At the r²SCAN level, TaTiN [P-3m1] shows an average volume per atom of 12.8 Å³/atom.

According to HSE06+BSE, YZn2SbO6 [R3] has a real part of the complex refractive index at 589 nm with excitonic effects of 2.055.

According to GGA-PBEsol, In2GaAlAs4 [P-4m2] has a G_Hill of 32.58 GPa, a Hill-averaged Young's modulus of 83.35 GPa, a single-crystal elastic constant C11 of 113.3 GPa, a single-crystal elastic constant C12 of 27.75 GPa and a single-crystal elastic constant C13 of 48.52 GPa.

At the r²SCAN level, chalcopyrite silver thiogallate (biaxial ε_∥ = -3%, (001) plane) shows a calculated E_g (direct) of 1.562 eV. Measurements on unstrained AgGaS2 (I-42d) find a band gap of 2.7 eV (77 K, photoluminescence excitation).

At the SCAN level, LiPd5As [P4/mmm] (remark: doubtful) shows a density of states within about 0.2 eV of the Fermi energy of 0.412 states/eV per atom.

At the PET-OMAD-S (machine-learned potential) level, NbTiMo4 [Cmm2] shows a G_Hill of 64.03 GPa, a Hill-averaged Young's modulus of 174.2 GPa, a Poisson's ratio ν_H in the Hill approximation of 0.360, a longitudinal sound speed in the polycrystalline material of 5.619 km/s, a transverse acoustic velocity v_T in polycrystalline form of 2.628 km/s and a Debye temperature (elastic) of 352.1 K.

According to HISS+SOC, Y2SeO5 [Aem2] has a calculated E_g (direct) of 5.155 eV.

According to HSE, Cs2Au2Te5Se [C2] has a calculated E_g of 1.34 eV.

According to GGA-PBEsol, CdHg2In3Sb3S3 [Cm] (remark: without LO-TO splitting) has a top zone-centre optical mode of 282 cm^-1.

At the GW (G0W0@r2SCAN) level, SrPdF6 [Fm-3m] shows a calculated E_g of 6.62 eV.

According to GGA-PBEsol, Bi3FeO [Pm-3m] (with the lattice vectors of Bi3GaO) (remark: without LO-TO splitting) has a top zone-centre optical mode of 164 cm^-1.

At the GGA-PBEsol level, α-tin [Fd-3m] (biaxial ε_∥ = +3%, (001) plane) shows a lowest optical phonon frequency at Γ (imaginary shown as negative) of 174.1 cm^-1, an isotropic average of the lattice thermal conductivity tensor at 300 K of 16.78 W/(m·K), a lattice thermal conductivity κ_⊥ (normal to c) at 300 K of 17.82 W/(m·K), a lattice thermal conductivity parallel to c (300 K) of 14.69 W/(m·K) and a κ_l,avg (300 K, no isotope scattering) of 17.55 W/(m·K). Experiment gives unstrained Sn (I41/amd) a thermal conductivity of 62.2 W/(m K) (solid metal) and a thermal conductivity of 74 W/(m K) (in the basal plane, 300 K). Experiment gives unstrained Sn (β (white tin), I41/amd) a thermal conductivity of 0.527 W/(cm K), or 52.7 W/(m K) (single crystal, along c, 273.2 K).

According to AM05, InB4P5 [R3m] (remark: doubtful: it includes the strain energy of another functional's geometry) has an enthalpy of formation of -0.20 eV per atom.

At the HSE level, Ti2PdAu [Fm-3m] shows a density of states within about 0.2 eV of the Fermi energy of 1.149 states/eV per atom and a mean Fermi velocity ⟨v_F⟩ of 3.387 10⁵ m/s.

At the GGA-PBEsol level, Mo2NbSb [P42/mmc] shows a room-temperature resistivity of 17.7 μΩ-cm.

At the GGA-PBEsol level, Ag2CuMg [Pmm2] shows an enthalpy of formation of -0.05 eV per atom.

According to AM05, Pb3Ge2Sn [Imm2] has an average volume per atom of 34.1 Å³/atom.

At the MS-PBEl level, VRu2Ga [Fm-3m] shows a density of states within about 0.2 eV of the Fermi energy of 0.110 states/eV per atom.

At the r²SCAN level, NaLi2As [R3m] shows an enthalpy of formation of -0.69 eV per atom.

According to PBEsol+D3(BJ), RbS3Br [R3m] (remark: doubtful: it includes the strain energy of another functional's geometry) has an enthalpy of formation of -0.49 eV per atom.

At the HSE level, TiCuZnIn [Pmmm] (remark: doubtful: it relaxed to a cell whose proportions differ from the given one's by over 8%) shows an average volume per atom of 16.3 Å³/atom.

According to PET-MAD-S 1.6 (machine-learned potential), CdZn3Se3Te [R3m] has an incompressibility of 53 GPa.

At the GGA-PBEsol level, MgZnSi2P4 [I-4] shows an average volume per atom of 19.7 Å³/atom.

At the PET-OMat-S (machine-learned potential) level, lutetium titanate [C2/m] (+3% uniaxial strain parallel to [001]) shows a lowest optical phonon frequency at Γ (imaginary shown as negative) of 99.37 cm^-1.

At the r²SCAN level, InAl4N3As2 [R3m] shows an average volume per atom of 15.8 Å³/atom.

At the HSE level, YWN3 [P21/m] shows a calculated E_g of 2.34 eV.

According to AM05, SrZrPd2 [P4/mmm] has an average volume per atom of 21.5 Å³/atom.

According to GGA-PBEsol, K2IBr3 [C2/m] has a density of 3.004 g cm⁻³, a nearest-neighbor distance averaged over all atoms of 2.980 angstrom, a unit-cell parameter a of 8.655 angstrom, a lattice parameter b of 4.864 angstrom, a unit-cell edge length c of 12.44 angstrom and an angle between the a and c axes of the conventional cell of 110.1 deg.

At the PET-MAD-S 1.6 (machine-learned potential) level, Pb2ZnSSe2 [P3m1] (remark: without LO-TO splitting) shows a top zone-centre optical mode of 287 cm^-1.

At the r²SCAN level, Y3SeP2 [Immm] shows an incompressibility of 89 GPa.

At the GGA-PBEsol level, Ca3PBr3 [Pm-3m] (-1.5% uniaxial strain parallel to [001]) (remark: without LO-TO splitting) shows a top zone-centre optical mode of 250 cm^-1.

At the r²SCAN level, CaY2Pt3 [P4/mmm] shows an average volume per atom of 21.2 Å³/atom.